DFT results

Within r2SCAN, NbTaCSi (R3m) is found to have a D(E) averaged from about 0.2 eV below to about 0.2 eV above EF of 0.636 states/eV per atom and an average electron speed at the Fermi level of 5.133 10⁵ m/s. Within PBE, CuPt-type In0.5Al0.5P (under biaxial strain of -4.5% in the (0001) plane) (remark: without LO-TO splitting) is found to have a highest optical phonon frequency at Γ of 430 cm^-1. A-type Eu2O3 (P-3m1) (on the lattice of Pr2O3) was studied in PBEsol, where its magnetization M equals 2.40 μB per atom. germanium dioxide (GeO2) (No. 225) was studied in rSCAN (remark: doubtful), where its D(E) averaged from about 0.2 eV below to about 0.2 eV above EF equals 0.024 states/eV per atom. SnPtS4 (C2/m) (at 3 GPa) was studied in LDA, where its D(E) averaged from about 0.4 eV below to about 0.4 eV above EF equals 0.289 states/eV per atom. Within PBE, Zn2CdMgO4 (No. 38) (under biaxial strain of -2.4% in the (001) plane) is found to have a lattice parameter a of 3.274 Å, a lattice parameter b of 7.802 Å, a lattice constant c of 8.568 Å, a theoretical density of 5.030 g cm⁻³, an avg. NN distance rNN of 1.997 Å and a shortest center-to-vertex distance in the O coordination polyhedron of 1.967 Å. TaVMoO8 (Cm) (-3% biaxial strain in the (100) plane) was studied in r2SCAN, where its lattice parameter a equals 20.38 Å, its lattice parameter b equals 3.630 Å, its lattice constant c equals 3.825 Å, its theoretical density equals 5.350 g cm⁻³, its avg. NN distance rNN equals 1.787 Å and its shortest center-to-vertex distance in the Mo coordination polyhedron equals 1.716 Å. Within PBE+D3, GaCuI4 (No. 10) is found to have a cell volume per atom of 31.6 Å³/atom. Measurements on GaCuI4 (I-4) find a volume of 35.91 Å³/atom (diffraction). yttrium tantalate (YTaO4) (No. 36) (10 GPa) was studied in PBEsol, where its cell volume per atom equals 12.0 Å³/atom. When YTaO4 (P2/c) at ambient pressure is measured, the volume is 12.25 Å³/atom (diffraction). Within SCAN, cubic tin monophosphide (+4.5% uniaxial deformation along [001]) is found to have a D(E) averaged from about 0.2 eV below to about 0.2 eV above EF of 0.331 states/eV per atom, an average electron speed at the Fermi level of 13.07 10⁵ m/s, an energy difference ΔE with respect to the unstrained lattice of 19.09 meV/atom and a σ (uniaxial, tension positive) of 5.837 GPa. Within PET-OMAD-S (machine-learned potential), Zr2TiN3 (No. 164) is found to have an E_form of -1.93 eV per atom. Within PBEsol, NbTaLi2S6 (No. 148) (-1% uniaxial deformation along [0001]) is found to have a cell volume per atom of 18.4 Å³/atom. Within SevenNet-0 (machine-learned potential), Pb2TlCsF6 (No. 146) (under biaxial strain of -1% in the (0001) plane) is found to have a cell volume per atom of 22.5 Å³/atom. ZrTaC2 (P4/mmm) was studied in PBE, where its E_form equals -0.80 eV per atom. ordered Hg0.5Zn0.5Te (No. 160) was studied in Stillinger-Weber (force field), where its C44 equals 13.70 GPa, its Poisson's ratio (Hill) equals 0.341, its polycrystalline longitudinal sound velocity equals 3.178 km s⁻¹, its S-wave velocity of the polycrystalline material equals 1.562 km s⁻¹ and its elastic Debye temperature θD equals 166.4 K. BiPb2TaO6 (C2/m) was studied in mBJ, where its average electron effective mass equals 0.59 m₀. anatase hafnium oxide was studied in PBEsol, where its E_form equals -3.65 eV per atom. Experimentally, HfO2 (monoclinic, P21/c) has a formation enthalpy of -1113 kJ/mol, or -3.8457 eV/atom (298 K). A 2D slab of ReMoTe4 was studied in PBEsol, where its D(E) averaged from about 0.2 eV below to about 0.2 eV above EF equals 0.370 states/eV per atom. Al3As2Sb (No. 44) (under biaxial strain of +2% in the (001) plane) was studied in PBEsol (remark: doubtful), where its mean clamped-ion dielectric constant equals 10.81. Cr3Hf2CN4 (No. 166) (with the lattice vectors of Hf2Ti3CN4) was studied in rSCAN, where its calculated bandgap energy equals 0.00 eV. FePtB2 (Amm2) (on the lattice of FeNiB2) was studied in PBEsol, where its magnetization M equals 0.16 μB per atom. Pb2HfTiO6 (I4/m) (-0.75% biaxial strain in the (001) plane) was studied in PBE, where its lattice parameter a equals 5.671 Å, its lattice constant c equals 8.220 Å, its theoretical density equals 9.257 g cm⁻³, its avg. NN distance rNN equals 2.129 Å, its shortest center-to-vertex distance in the Ti coordination polyhedron equals 1.972 Å and its maximum first-shell Ti–neighbour separation r_max equals 2.006 Å. Within PET-MAD-S 1.6 (machine-learned potential), VLuN2F2 (No. 115) is found to have a cell volume per atom of 11.4 Å³/atom. Within PET-MAD-S 1.6 (machine-learned potential), MgZnSe2 (P3m1) (-1.6% biaxial strain in the (0001) plane) (remark: without LO-TO splitting) is found to have a highest optical phonon frequency at Γ of 304 cm^-1. L10 ZnNi was studied in PBE, where its cell volume per atom equals 12.0 Å³/atom. Experimentally, it has a volume of 12.19 Å³/atom (diffraction). Within r2SCAN, CrCd2P2O9 (No. 9) is found to have a maximum site-projected spin moment of 2.060 μ_B. Nb2CN (P3m1) was studied in PET-OMat-S (machine-learned potential), where its total energy minus that of the P-3m1 configuration in which 8% of pairs are unlike equals -11.11 meV/atom. gold(III) oxide (Au2O3) (No. 43) was studied in MACE-MPA-0 (machine-learned potential), where its cell volume per atom equals 14.1 Å³/atom. Experiment gives it a volume of 12.95 Å³/atom (diffraction). GaBAs2 (No. 115) (with the lattice vectors of GaBP2) was studied in HSE06, where its calculated smallest direct gap equals 1.070 eV. ordered Ru2Si0.25Ge0.75 (No. 187) was studied in PBE, where its E_form equals 0.04 eV per atom. Within PBEsol, manganese(II) oxide (MnO) (No. 166) (under uniaxial strain of +2% in the [11-20] direction, other dimensions fixed) is found to have a magnetization M of 0.00 μB per atom. Within PBE+D3, Ag2Ga2Se3Te (P3m1) (on the lattice of In2Ga2Se3Te) is found to have a D(E) averaged from about 0.2 eV below to about 0.2 eV above EF of 0.666 states/eV per atom.